Q: What does PBE give for Al7InP4As2Sb2 [Cm]?
A: The hole effective mass mh* harmonically averaged over directions is 0.261 m_e.

Task: estimate the r²SCAN+D4 result for the neutral V_Cd defect (site 1 of 2) in magnesium cadmium zinc oxide MgCd2Zn3O6 [Cm] (calculated in a cell of 36 atoms).
Answer: total magnetization of the cell 2 μ_B and largest single-site spin moment (m_max) 0.370 μ_B

Task: estimate the MACE-MPA-0 (machine-learned potential) result for MgHg3SO3 [P3m1].
Answer: formation enthalpy -0.65 eV per atom

Q: What does PBEsol give for Si substituting for C in rock-salt NbC [Fm-3m] (25% Si)?
A: The mean density of states in a window of roughly ±0.4 eV centred on EF is 0.440 states/eV per atom.

Q: What does PBE+D3(BJ) give for the (001) surface plane of strontium copper oxide Sr2CuO4 [I4/mmm] (6.0-Å-thick slab) (remark: doubtful)?
A: The E_surf is 0.78 J/m2.

Q: What does r2SCAN give for a two-dimensional structure of orthorhombic GeSe (1-layer-thick film)?
A: The conduction band minimum below the vacuum level is 3.31 eV.
Measurements on GeSe (Pnma) find an electron affinity of 4.27 eV (ionisation energy less the band gap).

Q: What does PBE give for Nb substituting for Sn in SnSiO4 [P-421m] (1 in 4) (remark: doubtful: it includes the strain energy of another functional's geometry)?
A: The substitution energy E_sub is -2.52 eV.

Task: estimate the r²SCAN+rVV10 result for the neutral S_Cu defect in Cu2SO4 [Fddd] (calculated in a cell of 28 atoms).
Answer: total magnetization of the cell 1 μ_B and largest single-site spin moment (m_max) 0.397 μ_B

Q: What does PW91 give for the (110) surface plane of Fe-Rh-Co compound Fe2RhCo [P4/mmm] (4.1-Å-thick slab)?
A: The net magnetic moment μ is 2.19 μB per atom.

Q: What does PBE give for the neutral La_i defect in lanthanum palladium arsenide LaPd2As2 [I4/mmm] (calculated in a cell of 25 atoms)?
A: The mean density of states in a window of roughly ±0.4 eV centred on EF is 0.378 states/eV per atom.

Q: What does PBEsol give for α-Ga2O3 [R-3c]?
A: The density ρ is 6.394 g/cm³, the mean nearest-neighbour distance is 1.932 angstrom, the lattice parameter along the a axis is 5.006 angstrom, the unit-cell parameter c is 13.46 angstrom and the average distance from Ga to its 6 nearest neighbors is 2.006 angstrom.
In the lab, it shows a density of 6.44 g/cm³ (corundum, calculated from unit cell) and a = 4.982, c = 13.439 Å (corundum).

Q: What does PW91 give for the (001) surface plane of molybdomenite (PbSeO3) (19.2-Å-thick slab) (remark: doubtful: the cells may differ in a second way, such as a distortion that only some of them made, so their differences needn't come from the stated change)?
A: The calculated E_gap is 3.16 eV.
Experimentally, bulk PbSeO3 (P21/m) has a band gap of 3.17 eV.